Co$_5$O$_8$ (F$\bar{4}$3m) was studied in r2SCAN, where its volume equals 9.7 Å³ per atom. Within r2SCAN, schafarzikite-type NiSb$_2$O$_4$ is found to have a volume of 15.0 Å³ per atom. When it is measured, the volume is 14.79 Å³/atom (diffraction). Within r2SCAN, UBa$_3$S$_7$ (Imm2) is found to have a volume of 28.0 Å³ per atom. In$_2$GeI$_8$ (C2/m) was studied in r2SCAN+rVV10, where its volume equals 41.5 Å³ per atom. Within r2SCAN, PaSbO$_5$ (Cmce) is found to have a volume of 14.0 Å³ per atom. LuSr$_{23}$Ba$_8$O$_{32}$ (P4/mmm) was studied in r2SCAN, where its volume equals 18.1 Å³ per atom. Within r2SCAN+rVV10, CdErCsTe$_3$ (Cmcm) is found to have a volume of 36.4 Å³ per atom. As measured, it has a volume of 36.59 Å³/atom (293 K, diffraction). Within OFR2, MoTi$_2$ (I4/mmm) is found to have a volume of 16.2 Å³ per atom. Within PBEsol, Ta$_5$N$_6$ (P6$_3$/mcm) is found to have a volume of 10.9 Å³ per atom. In experiments on Ta5N6 (P63/mcm), the volume is 10.92 Å³/atom (diffraction). Within PBE0, Ca2Ge7O16 (P-4b2) is found to have a volume of 12.1 Å³ per atom. Experimentally, it has a volume of 11.92 Å³/atom (295 K, diffraction). Al$_4$Fe$_3$Mn (P4/mmm) was studied in r2SCAN, where its volume equals 13.1 Å³ per atom. Within r2SCAN, AgRuTe4 (P2/m) is found to have a volume of 27.3 Å³ per atom. Within r2SCAN, Ca7Ta12SiO38 (R3) is found to have a volume of 13.8 Å³ per atom. In$_3$YSe$_6$ (R3) was studied in r2SCAN, where its volume equals 26.7 Å³ per atom. Within r2SCAN, ordered Ga$_{0.875}$Al$_{0.125}$P (F$\bar{4}$3m) is found to have a volume of 20.3 Å³ per atom. Within r2SCAN+rVV10, copper (Cu) (Pm$\bar{3}$m) (spin-restricted) is found to have a volume of 11.5 Å³ per atom. In the lab, Cu (Fm-3m) shows a volume of 11.79 Å³/atom (293 K, diffraction).